* C3 N4 Ti8 [R-3m]: r²SCAN volume per atom 10.4 Å3/atom
* stannite-type copper cadmium tin sulfide: r2SCAN+rVV10 volume per atom 20.9 Å3/atom
* B2 Co3 Hf1 [P6/mmm]: r²SCAN volume per atom 10.0 Å3/atom [experiment: volume = 10.27 Å³/atom (diffraction)]
* ordered Hf0.5Ti0.5O2 [P-1]: HSE06 volume per atom 10.8 Å3/atom
* Ni3 Ru1 Si2 [P2_1/m]: r²SCAN volume per atom 11.4 Å3/atom
* Cu1 Pt2 Zr1 [Pmmn]: r²SCAN volume per atom 15.7 Å3/atom
* C1 Nb1 Zr2 [C2/m]: r²SCAN volume per atom 17.4 Å3/atom
* N1 Zr4 [Cmce]: r²SCAN volume per atom 19.5 Å3/atom
* L10 FeNi: r²SCAN volume per atom 11.2 Å3/atom [experiment: volume = 11.49 Å³/atom (diffraction)]
* spinel manganese ferrite [Fd-3m]: r²SCAN volume per atom 10.8 Å3/atom [experiment: volume = 10.96 Å³/atom (diffraction)]
* Cu2 O4 Ra1 Sr1 [P4/mmm]: r2SCAN+U volume per atom 14.6 Å3/atom
* rhombohedral lead metaniobate [R3m]: r2SCANh volume per atom 13.7 Å3/atom [experiment: volume = 13.62 Å³/atom (diffraction)]
* Si1 Y2 Zn1 [P2_1/m]: r²SCAN volume per atom 22.9 Å3/atom
* As2 Pd1 Pr2 [P6_3/mmc]: r²SCAN volume per atom 24.5 Å3/atom
* In1 Th2 [I4/mcm]: r²SCAN volume per atom 30.8 Å3/atom
* wurtzite-stannite copper zinc germanium sulfide: HSE06 volume per atom 18.9 Å3/atom
* Pb3 Y5 [P6_3/mcm]: r²SCAN volume per atom 29.4 Å3/atom
* Fe3 Ho2 Mg1 [R-3m]: r²SCAN volume per atom 18.1 Å3/atom
* O1 Pb1 Ti3 [Cmcm]: revTPSS volume per atom 15.2 Å3/atom
* In1 La2 Te1 [Fm-3m]: r²SCAN volume per atom 31.4 Å3/atom
* Ba3 Lu2 O6 [Cmce]: r²SCAN volume per atom 18.0 Å3/atom
* Ni3 S8 Ta2 [Pbam]: r2SCAN+rVV10 volume per atom 18.2 Å3/atom [experiment: volume = 18.10 Å³/atom (diffraction)]
* delafossite silver indium oxide [R-3m]: r²SCAN volume per atom 14.8 Å3/atom [experiment: volume = 14.63 Å³/atom (diffraction)]
* Ti3Sn [Cmcm]: r2SCAN+rVV10 volume per atom 17.9 Å3/atom